MgAl2H8 (space group C2, No. 5), spin-paired calculation | vdW-DF-cx | heat of formation -0.04 eV/atom [measured: MgAl2H8 (P-3m1): formation enthalpy = -96.6 kJ/mol (single crystal)]
ZrRhSn (space group P-62m, No. 189) | r2SCAN | volume 19.0 Å^3/atom
SrCa5Sn3 (space group Cccm, No. 66) | PBE | net magnetization 0.00 μ_B/atom
NaIn4Br5 (space group Immm, No. 71) | HSE06 with spin-orbit coupling | HSE06 lowest direct band gap minus fundamental band gap, both including spin–orbit coupling 0.71 eV
ZrIrB (space group Pnma, No. 62) | PBE | calculated E_gap 0.00 eV
Ni2Zn2B (space group C2/m) | r2SCAN | volume 10.7 Å^3/atom
SiP2 (space group P-42m, No. 111) | r2SCAN+rVV10 | calculated E_gap 0.00 eV [measured: SiP2 (phase not stated): band gap = 2.0 eV]
MnO2 (space group Fd-3m) | r2SCAN | volume 10.7 Å^3/atom [measured: MnO2 (P42/mnm): volume = 9.30 Å³/atom (diffraction)]
Ba2VSeS4 (space group C2/m) | r2SCAN+rVV10 | theoretical density 4.06 g cm⁻³ | energy relative to the most stable decomposition products 12 meV/atom | cohesive energy 4.74 eV/atom
NaFeS2 (space group Pbca) | r2SCAN | theoretical density 2.66 g cm⁻³ | energy relative to the most stable decomposition products -4 meV/atom | cohesive energy 3.82 eV/atom
MgCoNi (space group Cmcm, No. 63) | r2SCAN | site magnetic moment (max.) 1.81 μB | magnetic polarization J 0.62 T | absolute value of the spin polarization at EF 40 % | ferromagnetic stabilization energy relative to the lowest competing magnetic order 17 meV per magnetic atom
PbGeF6 (space group R-3, No. 148), gap: HSE06 | the Bethe-Salpeter equation (on r2SCAN's bands) | Eb^BSE (lowest singlet exciton) 1.486 eV | splitting between the lowest singlet and the lowest bright exciton 206 meV | first bright exciton's total oscillator strength 8.12 per nm³ | oscillator strength of the first bright exciton along its strongest polarization direction 24.3 per nm³ | ΔEST 497.3 meV
CsLuSe2 (space group P63/mmc, No. 194) | PBE | calculated E_gap 1.90 eV
Rb3Au3Bi2 (space group R-3m) | r2SCAN | volume 34.6 Å^3/atom
BaGa2Ge2O8 (space group P21/c) | r2SCAN+rVV10 | heat of formation -2.25 eV/atom
V2GaC (space group P63/mmc, No. 194) | r2SCAN | modulus of elasticity in shear 131.9 GPa | Young's modulus E 321 GPa
K2MnTe2 (space group I-42d, No. 122) | r2SCAN+rVV10 | calculated lowest direct bandgap 2.19 eV
BaRhPdAs2 (space group I-4m2, No. 119) | r2SCAN | volume 22.2 Å^3/atom
Rb2MnCl4 (space group I4/mmm, No. 139) | r2SCAN+U | theoretical density 2.93 g cm⁻³ | energy relative to the most stable decomposition products -5 meV/atom [measured: density = 2.96 g/cm³ (K2NiF4 type, pycnometry)]
Ba2Sr2Os2O9 (space group P321, No. 150), transition: Néel | r2SCAN linear response, Monte Carlo | Néel point calculated by the linear-response method 338 K
CdMnOF2 (space group I212121) | r2SCAN | theoretical density 5.59 g cm⁻³ | energy relative to the most stable decomposition products 85 meV/atom | cohesive energy 3.98 eV/atom
CsPd3Pb5 (space group P6/mmm) | r2SCAN | volume 30.3 Å^3/atom
Fe2TcGa (space group Fm-3m, No. 225) | r2SCAN | heat of formation 0.01 eV/atom
Ba2CeO4 (space group Pbam, No. 55) | r2SCAN | volume 18.6 Å^3/atom
Cu5SbS4 (space group Cmc21, No. 36) | r2SCAN+rVV10 | volume 17.4 Å^3/atom
Li2ReO3 (space group R-3c, No. 167) | r2SCAN | heat of formation -1.85 eV/atom
YbVO4 (space group F-43m) | LDA | theoretical density 2.93 g cm⁻³ | N(EF) 1.64 per eV per atom
Ti2Co4TlIn (space group R-3m) | r2SCAN | theoretical density 9.47 g cm⁻³ | energy relative to the most stable decomposition products 114 meV/atom | cohesive energy 4.22 eV/atom | N(EF) 0.34 per eV per atom
SrMgHgSn (space group F-43m, No. 216) | HSE06 | calculated E_gap 0.16 eV
Zr2Tl3Ge2Te2 (space group I4/mmm, No. 139) | r2SCAN | modulus of elasticity in shear 21 GPa | Young's modulus E 55 GPa
MnFe2O4 (space group I-42m) | r2SCAN+U (remark: the magnetic order is undecided) | net magnetization 0.00 μ_B/atom [measured: MnFe2O4 (spinel, Fd-3m): saturation moment per atom = 0.659 μB (polycrystal, 4.1 K, slowly cooled and annealed)]
Cs3MnBr5 (space group Cmcm, No. 63) | r2SCAN+rVV10 | calculated lowest direct bandgap 3.06 eV